{"formula": "B₄P₂AsSb", "sg": "Pmm2, No. 25", "case": "at a pressure of 5 GPa", "xc": "GFN1-xTB (tight binding)", "cell volume per atom [Å3/atom]": 12.9}
{"formula": "ZnPd₂Al₄", "sg": "Cmmm, No. 65", "xc": "PET-OMat-S (machine-learned potential)", "ΔE_f [eV/atom]": -0.47}
{"formula": "Mg6Cu2AuBi3", "sg": "Immm", "xc": "GGA-PBEsol", "ΔE_f [eV/atom]": -0.09}
{"formula": "Zr₄CN₃", "sg": "Pmmm, No. 47", "xc": "HSE", "ΔE_f [eV/atom]": -1.68}
{"formula": "SrInB₂O₆", "sg": "R-3, No. 148", "xc": "DFT-LDA", "cell volume per atom [Å3/atom]": 12.0}
{"formula": "ZnSiN2", "sg": "R3m", "xc": "r2SCAN+D3(BJ)", "cell volume per atom [Å3/atom]": 10.4}
{"formula": "post-perovskite MgGeO₃", "case": "biaxially strained by -0.5% in the (100) plane", "experiment": "unstrained MgGeO3 (Pbca): optical gap = 5.68 eV (polycrystal, 295 K, diffuse reflectance)", "xc": "HSE12", "calculated E_g [eV]": 5.34}
{"formula": "LiVOsSn", "sg": "F-43m, No. 216", "xc": "PET-MAD-S 1.6 (machine-learned potential)", "G_Hill [GPa]": 30.96, "E_VRH [GPa]": 87.34, "elastic constant C11 [GPa]": 201.6, "elastic constant C12 [GPa]": 142.8, "elastic constant C44 [GPa]": 32.06, "ν_VRH": 0.410}